UCoGa5 (P4/mmm): calculated and measured properties

### Band gap
| source | value | notes |
|---|---|---|
| WC | 0.00 eV | calculated |
| HISS | 0.00 eV | calculated |
| r²SCAN+SOC | 0.00 eV | calculated |
| LDA | 0.00 eV | calculated |
| PBEsol+SOC | 0.00 eV | calculated |
| HSEsol | 0.00 eV | calculated |
| HSE06 | 0.00 eV | calculated |
| BEEF-vdW | 0.00 eV | calculated |
| PBEsol | 0.00 eV | calculated |
| PBE | 0.00 eV | calculated |
| TM | 0.00 eV | calculated |
| r2SCAN | 0.00 eV | calculated |
| MS-B86bl | 0.00 eV | calculated |
| r²SCAN+rVV10 | 0.00 eV | calculated |
| experiment | 0 eV | a metal, no gap |

### Density
| source | value | notes |
|---|---|---|
| PBEsol | 9.312 g/cm³ | calculated |
| PBE | 8.9 g/cm³ | calculated |
| r2SCAN | 8.93 g/cm³ | calculated |
| experiment | 8.88 g/cm³ | HoGa5Co type, single crystal, X-ray density, X-ray diffraction |

### Lattice constant c
| source | value | notes |
|---|---|---|
| r2SCAN | 6.628 Å | calculated |
| PBEsol | 6.593 Å | calculated |
| experiment | 6.728 Å | HoCoGa5 type, diffraction |

### Lattice constant a
| source | value | notes |
|---|---|---|
| PBEsol | 4.179 Å | calculated |
| r2SCAN | 4.202 Å | calculated |
| experiment | 4.236 Å | diffraction |
| experiment | 4.233 Å | diffraction |

### Volume
| source | value | notes |
|---|---|---|
| HISS | 16.81 Å³/atom | calculated |
| TM | 16.38 Å³/atom | calculated |
| PBE | 17.21 Å³/atom | calculated |
| r²SCAN+rVV10 | 16.53 Å³/atom | calculated |
| PET-MAD-S 1.6 (machine-learned potential) | 16.63 Å³/atom | calculated |
| r²SCAN+SOC | 16.74 Å³/atom | calculated |
| HSE06 | 16.63 Å³/atom | calculated |
| r²SCAN+rVV10+SOC | 16.56 Å³/atom | calculated |
| BEEF-vdW | 17.45 Å³/atom | calculated |
| PET-OMat-S (machine-learned potential) | 17.35 Å³/atom | calculated |
| r2SCAN | 17.15 Å³/atom | calculated |
| LDA | 15.99 Å³/atom | calculated |
| PBEsol+SOC | 16.49 Å³/atom | calculated |
| PBEsol | 16.45 Å³/atom | calculated |
| experiment | 17.21 Å³/atom | diffraction |
| experiment | 17.24 Å³/atom | diffraction |